* monoclinic TlYP2S6 (P2_1): r2SCAN volume 24.1 Å³ per atom
* C3H16As2N2O8 (C2/c): r2SCAN+rVV10 volume 8.3 Å³ per atom [lab value: volume 8.55 Å³/atom (293 K, diffraction)]